{"compound": "β-TeO3", "method": "LDA", "calculated E_gap [eV]": 1.18, "measured": "band gap = 3.25 eV (VF3-type rhombohedral (phase I, beta-TeO3), powder)"}
{"compound": "WLuF6", "space_group": "Fm-3m", "method": "vdW-DF-cx", "calculated E_gap [eV]": 0.00}
{"compound": "Tl2ICl", "space_group": "Amm2", "system": "biaxially strained by +0.5% in the (001) plane", "method": "optB88-vdW", "calculated E_gap [eV]": 1.65}
{"compound": "zircon-type LuPO4", "system": "pressure: 8 GPa", "method": "HSE06", "calculated E_gap [eV]": 8.41, "measured": "LuPO4 (I41/amd) at ambient pressure: band gap = 8.27 eV (approximate value)"}